hcp elemental erbium
functional: r²SCAN+D3
bulk elastic modulus: 45 GPa
experimental value: bulk modulus 41.1 GPa (measurement temperature between 1 and 300 K)

La₃Si₂ (P4/mbm, no. 127)
functional: vdW-DF-cx
atomic volume: 26.9 Å³/atom

tetragonal CsPb₂Br₅
functional: r²SCANh, Reuss's bound, as under hydrostatic pressure
bulk elastic modulus: 13 GPa
experimental value: bulk modulus 11.5 GPa (tetragonal layered, high-pressure diffraction)

NbNi₃ (Pmmn, no. 59), based on the r2SCAN crystal structure
functional: RPA
cohesive energy: 5.20 eV atom⁻¹